Simulation summary

At the SG4 level, Co2PtNiAlSi (I212121, orthorhombic) (-1.5% equibiaxial strain in (100), other strain components zero) shows a calculated band gap of 0.00 eV.

At the optB88-vdW level, TiRu2IrAl2 (Cmmm) shows a calculated band gap of 0.00 eV.

According to HSE06, copper monosulfide (P63mc, hexagonal) ((0001) biaxial strain, ε = -2.4%) has a calculated band gap of 0.00 eV.

According to r2SCAN, W3TiSi8 (P4/mmm, tetragonal) has a calculated band gap of 0.00 eV.

According to MS1, MoGeC2 (P3m1) has a calculated band gap of 0.00 eV.

At the HSE06+D3(BJ) level, TaWSe3S (Pm, monoclinic) ((001) biaxial strain, ε = -0.75%) shows a calculated band gap of 0.00 eV.

According to GW (G0W0 from PBE), NaNCO (R3m, rhombohedral) has a calculated band gap of 7.69 eV.

At the PBEsol level, Ba2Cu2Cd2S5 (C2/m) (-1% uniaxial strain along [001]) shows a calculated band gap of 1.19 eV. When unstrained Ba2Cu2Cd2S5 (C2/m) is measured, the band gap is 2.21 eV (UV-vis diffuse reflectance).

According to HSE06, Rb2Cu2HfS4 (C222, orthorhombic) (+3% strain along [001], no Poisson relaxation) (remark: doubtful: the k-points may have missed a band edge, or a crossing of bands) has a calculated band gap of 3.18 eV.

According to MS0, HfNiCuIn (F-43m, cubic) (-3% equibiaxial strain in (001), other strain components zero) has a calculated band gap of 0.00 eV.

According to r2SCAN, Sr3Ag2PdZn3Ga3 (Cm) has a calculated band gap of 0.00 eV.

At the optB88-vdW level, CaCu4Sb2 (R-3m) shows a calculated band gap of 0.00 eV.

At the HISS level, ZnCrP2O7 (P1, triclinic) shows a calculated band gap of 5.35 eV.

At the DD-RSH-CAM level, bromellite (beryllia) ((10-10) biaxial strain, ε = +1%) shows a calculated band gap of 11.74 eV. In the lab, unstrained BeO (P63mc) shows a band gap of 10.5 eV (300 K, average over anisotropy).

According to rMGGAC, strontium telluride (P63/mmc, hexagonal) (under uniaxial strain of +2.4% in the [11-20] direction) has a calculated band gap of 2.58 eV. When unstrained SrTe (Fm-3m) is measured, the smallest direct gap is 3.6 eV (optical spectroscopy).

According to HSE06, Ti6AgAu (Pm-3) has a calculated band gap of 0.00 eV.